rhombohedral InB4P5 in R3m / PET-OMat-S (machine-learned potential) (remark: without LO-TO splitting) / highest zone-center phonon: 781 cm⁻¹
orthorhombic In2BaS2Se2 in Cccm / PBEsol (remark: without LO-TO splitting) / highest zone-center phonon: 328 cm⁻¹
2H-MoTe2 in P63/mmc, +1.5% shear strain between [1-100] and [0001] / rVV10 (remark: without LO-TO splitting) / highest zone-center phonon: 271 cm⁻¹; vs experimental value: unstrained MoTe2 (P63/mmc): highest zone-centre phonon 290 cm⁻¹ (micro-Raman)
triclinic Mo2W in P-1, +3% biaxial strain in the (010) plane / r2SCAN (remark: without LO-TO splitting) / highest zone-center phonon: 255 cm⁻¹
monoclinic InSc2N3 in C2/c / PBEsol (remark: without LO-TO splitting) / highest zone-center phonon: 602 cm⁻¹
cubic Ag3Pt in Pm-3m, +1% uniaxial strain along [111] / r2SCAN (remark: without LO-TO splitting) / highest zone-center phonon: 176 cm⁻¹
tetragonal AlCdIr2 in P4/mmm / rev-vdW-DF2 (remark: without LO-TO splitting) / highest zone-center phonon: 334 cm⁻¹
Ba2MgInZn2Ga4 in C222, -0.5% biaxial strain in the (001) plane / CHGNet 0.3.0 (machine-learned potential) (remark: without LO-TO splitting) / highest zone-center phonon: 166 cm⁻¹
monoclinic ordered Mg0.2Zn0.8Se0.6Te0.4 in Cm, +2% biaxial strain in the (001) plane / PBEsol (remark: without LO-TO splitting) / highest zone-center phonon: 282 cm⁻¹
Cd4HgS5 in I-4m2 / PET-OMat-S (machine-learned potential) (remark: without LO-TO splitting) / highest zone-center phonon: 273 cm⁻¹
orthorhombic ordered Hg0.25Cd0.75O in Pmmm, +3% uniaxial strain along [010], other dimensions held / PET-OMat-S (machine-learned potential) (remark: without LO-TO splitting) / highest zone-center phonon: 362 cm⁻¹
TaRh3 in P63/mmc, on the lattice of WRh3 / PBEsol (remark: without LO-TO splitting) / highest zone-center phonon: 276 cm⁻¹